Li4GaBSb2 (No. 166) was studied in GGA-PBE, where its volume equals 17.3 A^3/atom.
Within GGA-PBE, In2GaSb2As (Cm) is found to have a volume of 31.9 A^3/atom.
Within LDA (VWN), GdCo3B2 (gadolinium cobalt boride) (No. 191) (+3% [0001] uniaxial strain) is found to have a DOS near E_F (about ±0.2 eV) of 0.610 states/eV per atom, a spin polarisation in the vicinity of the Fermi level of 1.81 % and a largest local magnetic moment (spin contribution) of 6.908 Bohr magnetons.
Within DFT-LDA, SnReS4 (tin rhenium sulfide) (No. 10) (P = 4 GPa) (remark: doubtful: the average over energy may be far from the value at the Fermi level itself, and can even change the other way) is found to have a DOS near E_F (about ±0.2 eV) of 0.601 states/eV per atom.
K5AgTe3 (P-62m) (at 1 GPa) was studied in PET-MAD-S 1.6 (machine-learned potential), where its volume equals 40.0 A^3/atom.
Within MACE-MPA-0 (machine-learned potential), HfGeO4 (hafnium germanate) (No. 65) (+1.5% [010] uniaxial strain) is found to have a volume of 11.3 A^3/atom. As measured, unstrained HfGeO4 (I41/a) has a volume of 10.34 Å³/atom (diffraction).
A two-dimensional structure of Sb2Ge3O9 (uniaxially strained in-plane by +1.5%, normal to a shortest lattice vector) was studied in GGA-PBEsol, where its ionization potential equals 6.45 eV.
Within PET-OMat-S (machine-learned potential), zinc blende gallium antimonide (No. 216) is found to have a volume of 30.0 A^3/atom.